Simulation summary

[r2SCAN+U] FeCl₂F in C2/c: maximum altermagnetic splitting ΔE_max = 0.28 eV, average altermagnetic spin splitting = 0.048 eV, energy of the lowest non-altermagnetic order relative to the lowest altermagnetic order = 43.5 meV per magnetic atom
[HSE06] Hg₃S₂Cl₂ in F222: theoretical band gap = 3.4 eV [lab value: Hg3S2Cl2 (β): band gap = 2.56 eV]
[r2SCAN+rVV10] InPb₂CsO₆ in Cmcm: bulk modulus K = 48 GPa
[r2SCAN+rVV10] AuPtSe₃ in P2/m: net magnetic moment μ = 0.0 μB/atom
[r²SCAN] CrAsS in P213: net magnetic moment μ = 1.0 μB/atom
[PBE] GaAsSe in P2₁3: formation energy per atom = -0.2 eV atom⁻¹
[r2SCAN+rVV10] AgCaI₃ in P3̄m1: formation energy per atom = -1.2 eV atom⁻¹
[r2SCAN+rVV10] PdSrTeO₆ in P312: net magnetic moment μ = 0.0 μB/atom
[r2SCAN+rVV10] VGa₂Se₄ in P3̄m1: crystallographic density D_x = 5.14 g/cm^3, decomposition energy (negative if stable) = -11 meV atom⁻¹, cohesive energy = 3.93 eV atom⁻¹
[r2SCAN+rVV10] CsK(OH)₂·4H₂O in P4mm: crystallographic density D_x = 2.65 g/cm^3, decomposition energy (negative if stable) = 3 meV atom⁻¹, cohesive energy = 3.60 eV atom⁻¹
[HSE06] Bi₂SF₄ in R3̄m: theoretical band gap = 3.3 eV
[PBE] Co₃MnTi₂Sb₃ in Imm2: net magnetic moment μ = 0.3 μB/atom
[r2SCAN+U] Li₂Fe₂S₂O₈F₃ in P1: maximum local moment m_max = 3.97 μ_B, saturation magnetisation μ_0M_s = 0.06 T, energy gain of the FM state over the most stable alternative spin configuration = -26 meV per magnetic atom
[r²SCAN] Tl2CuBeF6 in P-1: formation energy per atom = -2.4 eV atom⁻¹
[r²SCAN] WNiEu₂O₆ in I4/m: crystallographic density D_x = 8.85 g/cm^3, decomposition energy (negative if stable) = 34 meV atom⁻¹, cohesive energy = 6.02 eV atom⁻¹
[GW (G0W0@r2SCAN)] orthorhombic beta-lithium aluminium oxide, start: r²SCAN: theoretical band gap = 8.5 eV
[r2SCAN+rVV10] Al₃AgS₅ in P1: theoretical band gap = 3.1 eV
[r²SCAN] TlPd₂Sb in P6̄m2: crystallographic density D_x = 10.71 g/cm^3, cohesive energy = 3.51 eV atom⁻¹, density of states at the Fermi level = 0.49 per eV per atom
[r²SCAN] Sn₄PtIrEu₂ in Amm2: crystallographic density D_x = 10.22 g/cm^3, decomposition energy (negative if stable) = 2 meV atom⁻¹, cohesive energy = 4.51 eV atom⁻¹, density of states at the Fermi level = 0.49 per eV per atom
[r²SCAN] SnAuLa in P6̄m2: modulus of rigidity = 24 GPa, E = 63 GPa
[r²SCAN] Cu2NiO4 in R3m: maximum local moment m_max = 1.70 μ_B, saturation magnetisation μ_0M_s = 0.00 T, magnitude of the spin polarisation of the Fermi-level density of states = 0.0 %
[HSE06] AlLiRb₂F₆ in Fm3̄m: formation energy per atom = -3.3 eV atom⁻¹
[HSE06] strontium sulphate in F4̄3m: theoretical band gap = 5.5 eV
[the learned potential PET-MAD (at r2SCAN's structures)] Pt₂AcGe₂ in I4/mmm: E_f (MLIP) = -0.895 eV atom⁻¹, E − E(mixture or other trial) by ML potential = -15 meV atom⁻¹, ML-potential pressure P at the DFT lattice parameters = 0.0 GPa
[HSE06] Cu2CoO3 in Pmmn: theoretical band gap = 3.1 eV [lab value: Cu2CoO3 (Pmmn): band gap = 1.34 eV (nanostructure, diffuse reflectance)]
[HSE06] SnCaSr₂S₄ in Pmn2₁: theoretical smallest direct gap = 1.39 eV
[HSE06] Hg₃S₂I₂ in R3̄m: theoretical band gap = 2.8 eV [lab value: Hg3S2I2 (phase not stated): band gap = 2.25 eV]
[r²SCAN] Co₂Mn in P4/mmm: cell volume per atom = 12 Å3/atom
[r2SCAN+rVV10] CrCsF₃ in Cc: crystallographic density D_x = 4.70 g/cm^3, decomposition energy (negative if stable) = 79 meV atom⁻¹, cohesive energy = 4.33 eV atom⁻¹
[r2SCAN+U fit to orders] Fe₂KF₇ in I4/mmm: spin-wave bandwidth from exchange constants fitted to magnetic orderings = 34 meV, Curie-Weiss temperature from energy mapping = -346 K, spin-wave velocity v_sw from exchange constants fitted to different magnetic orders = 13.9 km/s, molecular-field Néel point (fit to ordered spin states) = 330 K
[r2SCAN+U] Cs2FeVO5 in Ima2: cell volume per atom = 20 Å3/atom
[r²SCAN] rubidium iron tetrafluoride in R3m: formation energy per atom = -2.8 eV atom⁻¹